Within GGA-PBE, a neutral Cd-on-Te antisite (CdTe) (next to 3 Mg and 1 Zn) in MgCdZnTe3 (No. 156) (24-atom cell) is found to have a computed widest DOS gap near the Fermi level E_F of 0.813 eV and a computed occupied-unoccupied gap of 0.022 eV.
BaI2 (No. 157) was studied in HSEsol, where its computed widest DOS gap near the Fermi level E_F equals 3.942 eV and its computed occupied-unoccupied gap equals 3.942 eV.
Within TPSS, the HfTiO4 (100) surface (No. 31) (3.9 Å film) is found to have a computed E_gap of 4.44 eV. Measurements on HfTiO4 (orthorhombic, Pbcn) find an optical gap of 3.42 eV (film, annealed, indirect allowed transition, XPS Hf:Ti 0.38:0.62, optical absorption).
Within HSE, the (010) surface of Na3In2CoO6 (C2/m) (14.1 Å film) is found to have an EA of 2.74 eV.
Within rSCAN, Ga2PAs (No. 216) is found to have a computed widest DOS gap near the Fermi level E_F of 1.445 eV and a computed occupied-unoccupied gap of 1.445 eV. Measurements on Ga2PAs (alloy, F-43m) find a band gap of 2.0 eV (300 K).
the K4BePAs (11-20) surface (No. 160) (11.3 Å film) was studied in GGA-PBE, where its computed E_gap equals 0.54 eV.
Within GGA-PBEsol, the (110) surface of MnCo2Ge (Fm-3m) (4.0 Å film) is found to have a density of states N(E) averaged over approximately E_F ± 0.2 eV of 1.069 states/eV per atom, a spin polarisation in the vicinity of the Fermi level of 6.07 % and a maximum site-projected spin moment of 3.309 Bohr magnetons.
Co2NiSi6 (Immm) was studied in GGA-PBE, where its density of states N(E) averaged over approximately E_F ± 0.2 eV equals 0.244 states/eV per atom.
Ag substituting for Si in TiSiO4 (P321) (1 in 6) was studied in HSE, where its computed widest DOS gap near the Fermi level E_F equals 3.240 eV, its computed occupied-unoccupied gap equals 1.835 eV, its net spin magnetic moment per cell equals 3 Bohr magnetons and its maximum site-projected spin moment equals 0.817 Bohr magnetons.
the In2AsSb (11-20) surface (No. 156) (9.1 Å film) was studied in HSEsol, where its computed E_g^dir equals 1.374 eV. In experiments on InAs0.50Sb0.50 (alloy, zinc blende, F-43m), the band gap is 0.11 eV (film, 5 K, magneto-infrared transmission).
Within GGA-PBEsol, a vanadium substitutional on Ge in GeSi2N4 (No. 122) (1 in 4) is found to have a net spin magnetic moment per cell of 1 Bohr magnetons and a maximum site-projected spin moment of 0.911 Bohr magnetons.
Within AM05, the (010) surface of PdNiSi2 (Pmc21) (11.9 Å film) is found to have a work function of 4.21 eV.